{"formula": "wurtzite CdSe", "sg": "P63mc", "lab value": "band gap 1.8 eV (295 K)", "xc": "GW (G0W0 from PBE)", "computed minimum direct band gap [eV]": 1.149}
{"formula": "hexagonal diamond Si", "case": "+2.4% strain along the [0001] axis, no transverse cell relaxation", "lab value": "unstrained Si (4-layer polytype, P63/mmc): highest zone-centre phonon 516 cm⁻¹ (powder, Raman at room temperature)", "xc": "LDA", "remark": "without LO-TO splitting", "highest-frequency Γ mode without LO–TO splitting [1/cm]": 500}
{"formula": "intermetallic HfTa3", "sg": "Cmmm", "xc": "PBEsol", "V/N [A^3/atom]": 18}
{"formula": "intermetallic Fe5Co4Pt2Ni3", "sg": "P4mm", "case": "uniaxial strain ∥ [001]: -1.5%", "xc": "EAM (force field)", "V/N [A^3/atom]": 11}
{"formula": "Rb2NaYF6 (rubidium sodium yttrium fluoride)", "sg": "Fm-3m", "case": "in the Cs2NaYF6 lattice", "xc": "PBE", "remark": "doubtful", "direction-averaged hole mass mh (harmonic mean) [m₀]": 5.027}
{"formula": "NiTiGe2Si2", "sg": "C2", "xc": "PBEsol", "DOS within ~0.2 eV of EF [states/eV per atom]": 0.568}
{"formula": "ordered ZnS0.2Se0.8", "sg": "R3m", "lab value": "ZnS0.2Se0.8 (P63mc): band gap 2.84 eV (nanostructure, UV-vis absorption edge)", "xc": "r2SCAN", "computed minimum direct band gap [eV]": 1.973}
{"formula": "Ga4AlAsSb4", "sg": "Cm", "xc": "PET-MAD-S 1.6 (machine-learned potential)", "lowest optical phonon frequency at Γ (imaginary shown as negative) [1/cm]": 56.17}